crystal & space group & case & method & remark & result & expt. \\
\hline
ordered Ga$_{1.75}$Al$_{0.25}$NP & P3m1 & [0001]–[11$\bar{2}$0] shear strain: +1.12% & DFT-r2SCAN & doubtful: the differences between the cells may be largely numerical noise or rounding & shortest Ga–X distance (X in the first shell) 1.942 Å; distance from gallium to the furthest atom in its first coordination sphere 2.356 Å & - \\
Ta3Cu5 & P4/mmm & - & EAM (force field) & without LO-TO splitting & top zone-centre optical mode 254 cm⁻¹ & - \\
V$_2$MoAl & P4$_2$/mmc & - & DFT-PBEsol & - & density of electronic states g(E) within roughly 0.2 eV on either side of the Fermi level 1.412 states/eV per atom & - \\
Ga$_4$BP$_5$ & I$\bar{4}$m2 & - & MACE-MPA-0 (machine-learned potential) & - & volume 18.8 Å3/atom & - \\
ferroelectric orthorhombic HfO$_2$ & - & -0.75% strain applied along the [001] axis & DFT-PBEsol & - & volume 11.0 Å3/atom & unstrained HfO2 (P21/c): volume = 11.53 Å³/atom (diffraction) \\
PbGe$_{10}$C$_3$ & Imm2 & - & BEEF-vdW & doubtful & density of electronic states g(E) within roughly 0.4 eV on either side of the Fermi level 0.248 states/eV per atom & - \\
CaGeO$_3$ wollastonite & P$\bar{1}$ & - & HSE12s & - & calculated direct gap E$_g$,dir 5.843 eV & - \\
W$_4$RuRhAl$_6$ & P$\bar{3}$m1 & - & PET-OMat-S (machine-learned potential) & without LO-TO splitting & top zone-centre optical mode 571 cm⁻¹ & - \\
La$_4$GeTeSe$_2$ & I4/mmm & - & OFR2 & doubtful: it includes the strain energy of another functional's geometry & enthalpy of formation -1.80 eV/atom & - \\
Au2ZnSiS3Se & Cm & - & WC & - & conduction-band effective mass 0.43 m_e & - \\
YbCo$_2$Ga$_2$ & I4/mmm & (001) biaxial strain, ε$_∥$ = -3%, ε$_⊥$ = 0 & DFT-PBEsol & doubtful: the average over energy may be far from the value at the Fermi level itself, and can even change the other way & density of electronic states g(E) within roughly 0.2 eV on either side of the Fermi level 1.842 states/eV per atom & - \\
Nb$_2$Ni & Fmmm & - & HISS & - & lowest ω$_{opt}$(Γ) (< 0 if imaginary) 135.4 cm⁻¹ & - \\
PbHfN$_2$O$_8$ & P$\bar{3}$ & - & DFT-HSE06 & doubtful & hole conductivity effective mass (directional harmonic mean) 2.167 m_e & - \\
ZnInGaSe$_3$Te & P1 & ordering with P1 symmetry, 50% of pairs unlike & vdW-DF-cx & doubtful: it includes the strain energy of another functional's geometry & relative energy vs. the P1 ordering with 100% heteroatomic pairs 13.07 meV per atom & - \\
CsCr$_5$Se$_8$ & C2/m & under 0.5 GPa & DFT-HSE06 & - & calculated band gap 0.87 eV & - \\
CdInGaGeN$_4$ & I$\bar{4}$ & -1% strain applied along the [100] axis & SOGGA11-X & - & calculated direct gap E$_g$,dir 3.588 eV & - \\
PuGa3 & Pm-3m & - & PET-OMat-S (machine-learned potential) & - & Voigt–Reuss–Hill shear modulus 39.89 GPa; polycrystalline Young's modulus (Hill) 99.10 GPa; frequency of the highest optical mode at Γ in the computed cell 170.3 cm⁻¹; ν$_{VRH}$ 0.242; v$_L$ (polycrystal) 3.494 km s⁻¹; speed of sound (shear waves, polycrystal) 2.039 km s⁻¹ & - \\
C$_4$H$_5$N$_3$Se$_5$ & P$\bar{1}$ & - & HSE06+D3(BJ) & - & calculated band gap 1.54 eV & - \\
YIrH$_6$ & R$\bar{3}$m & - & DFT-r2SCAN & - & volume 8.4 Å3/atom & - \\
MoNi$_5$Si$_6$ & P4mm & - & PET-OMat-S (machine-learned potential) & - & Voigt–Reuss–Hill shear modulus 73.59 GPa; polycrystalline Young's modulus (Hill) 194.1 GPa; ν$_{VRH}$ 0.319 & - \\
ZnAs2Te & R3m & - & PET-OMAD-S+D3(BJ) (machine-learned potential) & - & volume 23.5 Å3/atom & - \\
CoCu2Al2 & I4/mmm & - & DFT-PBEsol & - & cell length a 2.694 Å; cell length c 17.56 Å; mass density 6.253 g cm⁻³; average nearest-neighbor distance 2.515 Å & - \\
NiNa2CuO4 & P2/m & - & PET-OMat-S (machine-learned potential) & - & volume 10.6 Å3/atom & - \\
SnPd$_2$Cu & P4/mmm & - & DFT (LDA) & - & enthalpy of formation -0.39 eV/atom & - \\